Simulation summary

compound, symmetry, case, expt., functional, remark, result
Sc7SbSe5, Cmcm, -, -, r²SCAN+rVV10, -, density 5.04 g/cm³; energy above competing phases 39 meV/atom; cohesive energy 5.13 eV/atom; states at Fermi level 0.59 per eV per atom
Ga8SbAs7, F-43m, (111) surface, -, r2SCAN, may be polar, surface energy 0.96 J/m2
Ti8CN2, C2/m, -, -, r2SCAN, -, formation energy -0.92 eV/atom
Mg2CdTeSe2, Cmc21, (310) surface, -, r²SCAN+rVV10, -, surface energy 0.47 J/m2
Pm2Ga2Se, R-3m, -, -, HSE06+D3, -, formation energy -1.45 eV/atom
ScS, P63/mmc, no spin, ScS (Fm-3m): volume 17.23 Å³/atom (diffraction), r2SCAN, -, volume 18.0 Å³/atom
Ag2In2Se3S, C2, Pd on In's site, -, "the study of a defect (r²SCAN+rVV10, against HSE06's band edges)", -, "defect's formation energy in mid-gap, under the growth that favours it 1.71 eV"
MoMnAs2, P21/m, "(101) surface, slab: large", -, r2SCAN, -, adsorption energy of H by r2SCAN -0.10 eV; adsorption energy of OH by r2SCAN -0.769 eV; adsorption energy of H less that of OH by r2SCAN 0.66 eV
Ba3SbAs, P21/c, -, -, HSE06, -, calculated least direct gap 1.20 eV; calculated band gap with spin-orbit coupling 1.10 eV
(100)-oriented Ca3GaAs3 surface, Pnma, -, -, r2SCAN, may be polar, surface energy 0.98 J/m2
Fe19Si12O48, P-1, (100) surface, -, r2SCAN, -, surface energy 0.98 J/m2
HfMnSi2, Pbam, -, -, r2SCAN, -, density 8.37 g/cm³; energy above competing phases -20 meV/atom; cohesive energy 5.35 eV/atom; states at Fermi level 0.23 per eV per atom
Sc9Sb5O5, P4/n, -, -, r²SCAN+rVV10, -, shear modulus 48 GPa; Young's modulus 123 GPa
TiCo6P4, P-6m2, -, -, r2SCAN, -, formation energy -0.62 eV/atom
(10-11)-oriented Zr4Ti3 surface, P63/m, -, -, r2SCAN, -, work function 3.32 eV
MgO, -, -, "density 3.6 g/cm³ (periclase, cubic), cohesive energy 1000 kJ/mol (not a direct heat of vaporisation)", r²SCAN+rVV10, -, density 3.62 g/cm³; energy above competing phases -1578 meV/atom; cohesive energy 5.36 eV/atom